Calculated properties

Compound  Symmetry  Functional  Mean atomic volume [Å³ per atom]  measured
wurtzite ZnSe  P63mc  DFT (PBEsol)  22.4  volume = 22.39 Å³/atom (diffraction)
CsBe2BO3F2  R32  PET-MAD-S 1.6 (machine-learned potential)  13.6  volume = 13.58 Å³/atom (293 K, diffraction)